| crystal | symmetry | case | experiment | method | remark | result |
|---|---|---|---|---|---|---|
| NbW3C2N2 | Pmm2, #25 | -1% biaxial strain parallel to (001) | - | DFT-r2SCAN | - | a-axis lattice constant 2.898 Å; b 5.630 Å; length of lattice vector c 5.082 Å; density 13.95 g/cm3; ⟨d_NN⟩ 2.172 Å; shortest C–X distance (X in the first shell) 2.146 Å |
| tetragonal Sr2MgMoO6 | - | -2.4% axial strain in the [100] direction | unstrained Sr2MgMoO6 (P-1): volume = 12.29 Å³/atom (diffraction) | DFT-PBEsol | - | cell volume per atom 12 Å3/atom |
| RuPtGeSi | P21, #4 | - | - | DFT-r2SCAN | doubtful: it includes the strain energy of another functional's geometry | E_f -0.4 eV per atom |
| GdB12 | Fm-3m, #225 | +1% axial strain in the [110] direction | - | DFT-PBEsol | - | electronic density of states near the Fermi level (within about 0.4 eV) 0.088 states/eV per atom; spin polarisation near the Fermi level -18.04 %; maximum atom-resolved spin moment 6.717 μB; strain energy per atom 1.154 meV atom⁻¹; σ_uniaxial (tensile > 0) 4.733 GPa |
| ScZnInO4 | R3m | +2.25% biaxial strain in the (11-20) plane | - | DFT-r2SCAN | - | cell volume per atom 13 Å3/atom |
| Bi2Te2S | - | sheet | - | PBE+D3(BJ) | doubtful | ionisation energy 5.3 eV |
| TaNbC2 | P-6 | at 2.5 GPa | - | AM05 | - | calculated band-gap energy 0.0 eV |
| ordered Hf0.5Ti0.5Se2 | C2/m, #12 | -2.25% biaxial strain parallel to (001) | - | PBE+D3(BJ) | - | cell volume per atom 22 Å3/atom |
| Ti2NbVN4 | Pmmm, #47 | -1% biaxial strain parallel to (001) | - | PET-OMAD-S (machine-learned potential) | - | strain energy per atom 3.049 meV atom⁻¹; average in-plane normal stress (+ tensile, − compressive) -5.188 GPa |
| ordered Si0.25Ge0.75O2 | Immm, #71 | +1.5% biaxial strain parallel to (001) | - | PBE+D3(BJ) | - | strain energy per atom 8.078 meV atom⁻¹; average in-plane normal stress (+ tensile, − compressive) 8.997 GPa |
| CoAg | Pm-3m | - | - | DFT-r2SCAN | doubtful: it includes the strain energy of another functional's geometry | total energy with respect to the Cmmm structure 150.7 meV atom⁻¹ |
| YPt2SnP | P4/nmm | - | - | DFT-PBEsol | - | density 10.90 g/cm3; ⟨d_NN⟩ 2.631 Å; a-axis lattice constant 4.394 Å; length of lattice vector c 9.924 Å; average distance from the Sn site to its 5 nearest neighbors 2.625 Å |
| monoclinic MnV2O6 | - | -1% biaxial strain parallel to (010) | unstrained MnV2O6 (C2/m): volume = 11.39 Å³/atom (diffraction) | PET-OMat-S (machine-learned potential) | - | cell volume per atom 12 Å3/atom |
| NiCO3 | R-3c, #167 | - | ordered moment = 1.9 μB (for Ni, at 4.5 K, by neutron diffraction, on a powder) | DFT (LDA) | - | maximum atom-resolved spin moment 1.457 μB |
| ScAlNb2O8 | C222, #21 | +3.6% biaxial strain parallel to (010) | - | DFT-PBEsol | - | cell volume per atom 13 Å3/atom |
| CrTaO4 | Pmn21, #31 | - | CrTaO4 (alloy, P42/mnm): bulk modulus = 181 GPa | DFT-PBEsol | - | bulk elastic modulus 82 GPa |